First-principles data

AuBaSi [P6_3/mmc]
functional: BLYP
remark: without LO-TO splitting
highest zone-center phonon: 213 cm-1

Al3Sr2 [Fdd2]
functional: PET-OMAD-S (machine-learned potential)
remark: without LO-TO splitting
highest zone-center phonon: 319 cm-1

Os2SrO6 [P-31m]
functional: DFT-LDA
remark: without LO-TO splitting
highest zone-center phonon: 680 cm-1

SnZnAgCuS4 [I-4]
functional: PET-MAD-S 1.6 (machine-learned potential)
remark: without LO-TO splitting
highest zone-center phonon: 314 cm-1

Zr3La [P4/mmm]
functional: PET-OMat-S (machine-learned potential)
remark: without LO-TO splitting
highest zone-center phonon: 174 cm-1

ordered Nb0.5Ta0.5W2 [Cmmm]
functional: PET-OMAD-S (machine-learned potential)
remark: without LO-TO splitting
highest zone-center phonon: 223 cm-1

Ga2AlBP4 [R3m], -0.75% biaxial strain in the (11-20) plane
functional: r²SCAN
remark: without LO-TO splitting
highest zone-center phonon: 735 cm-1

PbSi3 [C2/m]
functional: GGA-PBEsol
remark: without LO-TO splitting
highest zone-center phonon: 496 cm-1

AgLuFr2Br6 [Fm-3m], uniaxially strained by +1.5% along [110], zero transverse strain
functional: r2SCAN+D3(BJ)-ATM
remark: without LO-TO splitting
highest zone-center phonon: 184 cm-1

TiGe [P4/mmm]
functional: GGA-PBEsol
remark: without LO-TO splitting
highest zone-center phonon: 284 cm-1

cubic strontium titanate [Pm-3m]
functional: r²SCAN
remark: without LO-TO splitting
highest zone-center phonon: 535 cm-1
observed: highest zone-centre phonon 546 cm⁻¹ (cubic perovskite, earlier experimental reports)

AlZrSc [P4/nmm]
functional: SevenNet-l3i5 (machine-learned potential)
remark: without LO-TO splitting
highest zone-center phonon: 294 cm-1

AlCo2Ti2 [Immm]
functional: PET-OMat-S (machine-learned potential)
remark: without LO-TO splitting
highest zone-center phonon: 390 cm-1

AuAg2RbS2 [C2/m]
functional: PET-OMat-S (machine-learned potential)
remark: without LO-TO splitting
highest zone-center phonon: 335 cm-1

AcLi2NaP2 [P-3m1], (0001) in-plane biaxial strain of -1.5%
functional: GGA-PBEsol
remark: without LO-TO splitting
highest zone-center phonon: 397 cm-1

TiSn2Te6 [P-31m]
functional: HSE06+D3(BJ)
remark: without LO-TO splitting
highest zone-center phonon: 246 cm-1